Simulation summary

[r²SCAN] titanium (Ti) (Cmcm, #63): G-modulus = 48.5 GPa, Young's modulus E = 125 GPa, Poisson's ratio = 0.29, calculated density = 4.61 g/cc, incompressibility K = 98.2 GPa, Ranganathan–Ostoja-Starzewski anisotropy index = 0.30; vs experiment: Ti (P63/mmc): Young's modulus = 110 GPa (approximate), Poisson's ratio = 0.31 (polycrystal, 298 K); Ti (hcp alpha phase, P63/mmc): bulk modulus = 114 GPa (compression experiment); Ti (hex, P63/mmc): density = 4.51 g/cm³; Ti (α, P63/mmc): shear modulus = 42 GPa (300 K)
[r²SCAN] GaMoZr2 (P4/mmm, #123): G-modulus = 48.4 GPa, Young's modulus E = 130 GPa, Poisson's ratio = 0.34, calculated density = 7.70 g/cc, incompressibility K = 132 GPa, Ranganathan–Ostoja-Starzewski anisotropy index = 0.14